matlockite-type samarium oxychloride
functional: HSE06+D3(BJ)-ATM
largest spin moment on one atom: 4.887 μB

YScTa2O8 (space group P2, monoclinic), F replacing O (next to 2 Ta and 1 Y), doped with 6.25% fluorine
functional: r2SCAN meta-GGA
remark: doubtful
largest spin moment on one atom: 0.269 μB

alpha-titanium tribromide
functional: rev-vdW-DF2
largest spin moment on one atom: 0.855 μB

GaAlAsSb (space group R3m, rhombohedral), neutral As-on-Ga antisite defect, +0.8% biaxial epitaxial strain on (0001) (ordered-phase indexing), 28-atom simulation cell
functional: DFT-LDA
largest spin moment on one atom: 0.000 μB

RhCuF8(100) surface (space group Imm2, orthorhombic), 9.3-Å-thick slab
functional: DFT (PBEsol)
largest spin moment on one atom: 1.917 μB

Na2ReIBr5, isolated sheet
functional: DFT (PBEsol)
largest spin moment on one atom: 2.159 μB

HfVO4 (space group I-4m2, tetragonal)
functional: AM05
largest spin moment on one atom: 0.993 μB

NaCrSe2 (space group R-3m, rhombohedral)
functional: HSEsol
largest spin moment on one atom: 3.256 μB
expt.: ordered moment 2.36 μB (for Cr, powder neutron diffraction)

K2TaNbO6 (space group P4/mmm, tetragonal), neutral K vacancy, periodic cell with 30 atoms
functional: DFT (PBE)
largest spin moment on one atom: 0.069 μB

iron(II,III) oxide (Fe3O4) (space group I41/amd, tetragonal), Ga replacing Fe (4-fold site), substitution level 1/12
functional: DFT (PBE)
remark: not the ground state
largest spin moment on one atom: 3.906 μB

double perovskite Sr2CoReO6(100) surface, 5.6-Å-thick slab
functional: DFT (PBE)
remark: not the ground state
largest spin moment on one atom: 1.975 μB

In5AlAs6 (space group P3m1), neutral As vacancy (site 3 of 6), 36-atom cell
functional: PBEsol0
largest spin moment on one atom: 0.052 μB

Mg3MnO4 (space group C2/m, monoclinic)
functional: DFT-LDA
largest spin moment on one atom: 4.704 μB

β-copper pyrophosphate(110) surface, 10.4-Å-thick slab
functional: DFT (PBE)
largest spin moment on one atom: 0.649 μB

Ni2HfTiO6 (space group R3)
functional: DFT (PBE)
remark: doubtful
largest spin moment on one atom: 1.544 μB

iron trigallide (FeGa3) (space group P42/mnm, tetragonal), (001)-oriented surface, 9.7-Å-thick slab
functional: SCAN
largest spin moment on one atom: 1.987 μB

Ge3SiO8 (space group C2/m), Bi substituting for Ge (site 1 of 2), 1 in 9
functional: DFT (PBEsol)
largest spin moment on one atom: 0.212 μB

AuCrO2 (space group R-3m), (11-20) surface, 7.6 Å film
functional: DFT (PBE)
largest spin moment on one atom: 2.721 μB

B2 CoFe
functional: MS2
largest spin moment on one atom: 2.905 μB
expt.: ordered moment 2.9 μB (for Fe, ordered alloy, neutron diffraction and magnetometer)

CaCoSi2O6 pyroxene
functional: r2SCAN meta-GGA
largest spin moment on one atom: 2.646 μB
expt.: ordered moment 3.3 μB (for Co, give or take 0.15, by neutron diffraction, on a powder)

Na2MnCl4 (space group Pbam, orthorhombic)
functional: revPBE
largest spin moment on one atom: 4.521 μB

lithium manganese(III) oxide (LiMnO2) (space group P2/c, monoclinic)
functional: mBJ
largest spin moment on one atom: 3.563 μB
expt.: LiMnO2 (Pmmn): ordered moment 3.69 μB (for Mn, at 11 K, by neutron diffraction, on a powder)

Ti2TaNbO8 (space group Immm, orthorhombic)
functional: RPBE
largest spin moment on one atom: 0.541 μB

2H-vanadium disulfide, isolated sheet, 1L
functional: PBE+D3(BJ)
largest spin moment on one atom: 0.857 μB

InGa2Al3N6 (space group Cm), C substituting for N (next to 1 Al, 1 Ga and 2 In), 1 in 18
functional: DFT (PBEsol)
largest spin moment on one atom: 0.266 μB

manganese titanate (MnTiO3) (space group R3c, rhombohedral)
functional: PBEsol+U
remark: not the ground state
largest spin moment on one atom: 4.672 μB
expt.: ordered moment 3.9 μB (for Mn, at 2 K, by neutron diffraction)

chromium sulfide bromide (CrSBr) (space group Pmmn, orthorhombic)
functional: rSCAN
largest spin moment on one atom: 3.045 μB
expt.: ordered moment 3.09 μB (orthorhombic FeOCl-type, for Cr, 1.8 K, neutron powder diffraction)

Cs4PdPtC4 (space group P-3m1), Co substituting for Pd, 1 in 4
functional: DFT (PBE)
largest spin moment on one atom: 1.112 μB

cubic magnesium silicide, neutral Si-on-Mg antisite defect, periodic cell with 24 atoms
functional: DFT (PBEsol)
largest spin moment on one atom: 0.000 μB

cobalt aluminate (CoAl2O4) (space group Fd-3m, cubic)
functional: r²SCAN+rVV10
largest spin moment on one atom: 2.633 μB
expt.: ordered moment 1.9 μB (spinel, for Co, collinear, along [001])

Li2CdMn3O8 (space group R-3m)
functional: r2SCAN meta-GGA
largest spin moment on one atom: 2.584 μB

manganese phosphorus trisulfide (MnPS3) (space group C2/m, monoclinic), isolated sheet, 1L
functional: r²SCAN+rVV10
remark: not the ground state
largest spin moment on one atom: 4.388 μB